Sc2InAlN4 (space group Cmmm) | SevenNet-l3i5 (machine-learned potential) | B<sub>0</sub> 199 GPa
Cd<sub>2</sub>HgSeTe<sub>2</sub> (space group I-4m2) | Stillinger-Weber (force field) | B<sub>0</sub> 46 GPa
TlVCGe (space group R3m) | PET-OMat-S (machine-learned potential) | B<sub>0</sub> 45 GPa
delta-tungsten mononitride | r2SCAN+rVV10 | B<sub>0</sub> 422 GPa; vs lab value: bulk modulus 342 GPa (powder, hydrostatic volume compression)
WMoS<sub>2</sub>Se<sub>2</sub> (space group Pm) | SevenNet-l3i5+D3(BJ) (machine-learned potential) | B<sub>0</sub> 62 GPa
gallium arsenide (space group P6<sub>3</sub>mc), same cell size and shape as InAs | GFN1-xTB (tight binding) | B<sub>0</sub> 26 GPa; vs lab value: unstrained GaAs (zincblende, F-43m): bulk modulus 78.9 GPa (low-temperature limit)
TiNiGe half-Heusler | SevenNet-0+D3(BJ) (machine-learned potential) | B<sub>0</sub> 161 GPa
Ag2BiNbO6 (space group R-3) | PET-OMat-S (machine-learned potential) | B<sub>0</sub> 136 GPa
RbLiBi2O6 (space group R3) | MACE-MPA-0 (machine-learned potential) | B<sub>0</sub> 58 GPa
YIn<sub>2</sub>GaO<sub>6</sub> (space group R3) | MACE-MPA-0 (machine-learned potential) | B<sub>0</sub> 146 GPa
ZnV2P4O14 (space group P-1) | SevenNet-l3i5 (machine-learned potential) | B<sub>0</sub> 61 GPa
full-Heusler TaFe2Al (space group Fm-3m) | PET-OMat-S (machine-learned potential) | B<sub>0</sub> 221 GPa
Ni (space group Fm-3m) | PBEsol | B<sub>0</sub> 228 GPa; vs lab value: bulk modulus 186 GPa (300 K)
LaGaAl<sub>2</sub>O<sub>6</sub> (space group R3) | MACE-MPA-0+D3(BJ) (machine-learned potential) | B<sub>0</sub> 190 GPa
TaRu<sub>2</sub>Ag (space group Fm-3m) | SevenNet-l3i5 (machine-learned potential) | B<sub>0</sub> 232 GPa
rock-salt tin monosulfide | AM05 | B<sub>0</sub> 60 GPa; vs lab value: SnS (alpha): bulk modulus 36.6 GPa
In<sub>3</sub>PAsSb (space group Imm2) | LDA | B<sub>0</sub> 58 GPa
Mo<sub>3</sub>ZrS<sub>8</sub> (space group P-6m2) | GFN1-xTB (tight binding) (remark: doubtful: it relaxed to a cell whose proportions differ from the given one's by over 8%) | B<sub>0</sub> 54 GPa
InAlO3 (space group R3) | SevenNet-l3i5 (machine-learned potential) | B<sub>0</sub> 141 GPa
GaAlPSb (space group Pmm2) | PBE | B<sub>0</sub> 61 GPa
niobium phosphide (space group I4<sub>1</sub>md) | PBEsol | B<sub>0</sub> 203 GPa; vs lab value: bulk modulus 207 GPa (synchrotron XRD in a diamond anvil cell)
PtAu (space group R-3m) | SevenNet-l3i5 (machine-learned potential) | B<sub>0</sub> 191 GPa
ZnPbPAs (space group P3m1) | PBEsol | B<sub>0</sub> 56 GPa
Ge7C (space group P-43m) | SevenNet-l3i5 (machine-learned potential) | B<sub>0</sub> 62 GPa
CdHgZnSe<sub>3</sub> (space group P3m1) | PET-OMat-S+D3(BJ) (machine-learned potential) | B<sub>0</sub> 51 GPa
ZrNbCrN3 (space group Imm2) | SevenNet-0 (machine-learned potential) | B<sub>0</sub> 282 GPa
half-Heusler TiNiSi | SevenNet-0+D3(BJ) (machine-learned potential) | B<sub>0</sub> 162 GPa
Ba4TiSnO8 (space group C2/m) | rigid-ion Morse (force field) | B<sub>0</sub> 101 GPa
IrSn<sub>2</sub> (space group Fm-3m) | LDA | B<sub>0</sub> 137 GPa
CdLa4OS6 (space group #186) | PET-OMat-S (machine-learned potential) | B<sub>0</sub> 67 GPa
SiGe<sub>7</sub> (space group P3m1) | PET-MAD-S 1.6 (machine-learned potential) | B<sub>0</sub> 65 GPa
Ba2CuWSe6 (space group I4/m) | PET-OMat-S (machine-learned potential) | B<sub>0</sub> 45 GPa